Crystal; Space group; Case; Functional; Result; expt.
Rn; P63/mmc; at 3 GPa; DFT-LDA; calculated lowest direct bandgap 4.321 eV; -
monoclinic GeSi3; P2/m; (010)-plane biaxial strain: -1%; M11-L; calculated lowest direct bandgap 0.764 eV; -
rhombohedral Al2AsIn2P3; R3m; -; HSE06 hybrid DFT; calculated lowest direct bandgap 1.644 eV; -
orthorhombic GeO4Si; P222_1; -; r2SCAN meta-GGA; calculated lowest direct bandgap 5.226 eV; -
tetragonal InN4Sc3; I4/mmm; under an applied pressure of 6 GPa; optB88-vdW; calculated lowest direct bandgap 0.722 eV; -
AgAlSiO4; I-4; -; DSH; calculated lowest direct bandgap 6.834 eV; -
triclinic AlPS2Se2; P1; -; MN12-SX; calculated lowest direct bandgap 3.232 eV; -
MgLuNS; P4/mmm; -; HSE06 hybrid DFT; calculated lowest direct bandgap 2.033 eV; -
rhombohedral Si3Sn; R3m; (0001)-plane biaxial strain: -0.8%; HSE06 hybrid DFT; calculated lowest direct bandgap 1.068 eV; -
rhombohedral AlCLaO; R-3m; -; HSE06 hybrid DFT; calculated lowest direct bandgap 0.993 eV; -
rhombohedral As4Ga5In2P3; R3m; -; HSE06 hybrid DFT; "calculated lowest direct bandgap 0.984 eV; hole eff. mass (directional harmonic avg.) 0.222 m_0"; -
Zn5SSe4; I-4; -; vdW-DF-cx; calculated lowest direct bandgap 1.606 eV; ZnS0.2Se0.8 (P63mc): band gap = 2.84 eV (nanostructure, UV-vis absorption edge)
hexagonal IrNaTe2; P6_3/mmc; +1.5% (0001) biaxial strain, out-of-plane dimension fixed; PBE0; "calculated lowest direct bandgap 1.814 eV; strain energy Es 5.789 meV per atom; ⟨σ∥⟩ (tension positive) 2.320 GPa"; -
Ba4Hf3O10; I4/mmm; +2.25% shear strain between [100] and [001]; DD-r2SCANH+SOC; calculated lowest direct bandgap 6.203 eV; -
CdHgSSe; P3m1; -; HISS; "calculated lowest direct bandgap 0.875 eV; hole eff. mass (directional harmonic avg.) 0.253 m_0"; -
orthorhombic Mg2S5Zn3; Imm2; -; r2SCAN meta-GGA; calculated lowest direct bandgap 3.100 eV; -
trigonal Br3Li6N; P-3m1; -; GGA-PBEsol; calculated lowest direct bandgap 2.023 eV; -
orthorhombic Se2Si; -; under an applied pressure of 1 GPa; HSE06+D3(BJ); calculated lowest direct bandgap 2.809 eV; -
rhombohedral Ge2STe; R3m; -; r2SCAN+rVV10; calculated lowest direct bandgap 0.726 eV; -
tetragonal Ba4O5Sr; I4/m; sheared by +1.12% between the [110] and [001] axes; MN15; calculated lowest direct bandgap 4.965 eV; -
rhombohedral C2SiTi; R3m; (0001)-plane biaxial strain: -1%; HSE06 hybrid DFT; "calculated lowest direct bandgap 1.913 eV; strain energy Es 3.240 meV per atom; ⟨σ∥⟩ (tension positive) -4.551 GPa"; -
orthorhombic AgTeTl; Pnma; -; r2SCANh; calculated lowest direct bandgap 1.404 eV; -
PbH4O2BrCl; Cm; -; HSE06 hybrid DFT; "calculated lowest direct bandgap 4.961 eV; hole eff. mass (directional harmonic avg.) 1.668 m_0"; -
monoclinic F4InY; C2/c; -; DD-RSH-CAM; calculated lowest direct bandgap 4.968 eV; -